1. Ca₄MgNiSi₂(211) (I4/mcm, No. 140), without spin polarization: r2SCAN meta-GGA WF 2.44 eV
2. RuOs₂O₆(211) (Pnnm, No. 58): r2SCAN meta-GGA WF 5.29 eV
3. Ir₉Te₂(0001) (P-31m, No. 162): r2SCAN meta-GGA WF 4.33 eV
4. FeTe₂(211) (Pa-3, No. 205): r2SCAN meta-GGA WF 4.96 eV
5. Mn₂Ir(010) (Cmmm, No. 65): r2SCAN meta-GGA WF 4.55 eV
6. Ti₃W₅Ru₂(111) (P4/mmm, No. 123): r2SCAN meta-GGA WF 4.50 eV
7. Ta₂MnB₄(112) (Immm, No. 71): r2SCAN meta-GGA WF 4.43 eV
8. Mo4CH2 (Pbam), (010) surface: DFT (PBEsol) WF 4.20 eV
9. YPaIr(101) (Pnma, No. 62): r2SCAN meta-GGA WF 3.31 eV
10. full-Heusler Co₂MnAl(331): r2SCAN meta-GGA WF 4.44 eV
11. MgCoNi(211) (Imma, No. 74): r2SCAN meta-GGA WF 4.06 eV
12. IrSi(110) (P2₁3, No. 198): r2SCAN meta-GGA WF 4.98 eV; vs observed: IrSi (Pnma): work function = 5.08 eV (photoemission in UHV)
13. Sc₂PdGe(012) (P2₁/m, No. 11): r2SCAN meta-GGA WF 4.14 eV
14. Li₂CdGe(100) (Fm-3m, No. 225): r2SCAN+D4 WF 3.03 eV
15. L10 FePt (P4/mmm), (100) surface: r2SCAN meta-GGA WF 4.51 eV
16. Au₃Ga₄Al₂(10-12) (P-3m1, No. 164): r2SCAN meta-GGA WF 4.49 eV
17. RuO2 (P42/mnm), (100) surface: DFT (PBEsol) WF 5.65 eV; vs observed: RuO2 (tetragonal, P42/mnm): work function = 5.2 eV
18. Mn₃Zn₂Ga(10-10) (P-3m1, No. 164): r2SCAN meta-GGA WF 4.11 eV
19. ZrNbSi(110) (Pnma, No. 62): r2SCAN meta-GGA WF 3.80 eV
20. epsilon-Fe2N (P-31m), (11-21) surface: r2SCAN meta-GGA WF 4.52 eV
21. Li₄Hf₂TiS₆(001) (P2₁/m, No. 11): r2SCAN meta-GGA WF 2.31 eV
22. LiO₂(01-12) (R-3m, No. 166): r2SCAN meta-GGA WF 4.70 eV
23. V₂Mn₃C₃(113) (C2/m, No. 12): r2SCAN meta-GGA WF 4.27 eV
24. TaNb₄Fe₄P₄(001) (I4/m, No. 87): r2SCAN meta-GGA WF 4.17 eV
25. VRh (I41/amd), (110) surface: r2SCAN meta-GGA WF 3.92 eV
26. SnSb₄Se₄(01-11) (P-3m1, No. 164): r2SCAN+rVV10 WF 4.45 eV
27. ZrNb₅C₆(131) (C2/m, No. 12): r2SCAN meta-GGA WF 3.48 eV
28. MnCu₂(100) (Cmme, No. 67): r2SCAN meta-GGA WF 4.09 eV
29. Pd2CdPb (Fm-3m), (110) surface: r2SCAN+rVV10 WF 4.46 eV
30. Hf₃SiC₂(10-10) (P6₃/mmc, No. 194): r2SCAN meta-GGA WF 3.36 eV
31. Nb3Te (Pm-3n), (100) surface: r2SCAN meta-GGA WF 3.75 eV
32. Cd₄TlBiAs₄(001) (P2/m, No. 10): r2SCAN meta-GGA WF 3.74 eV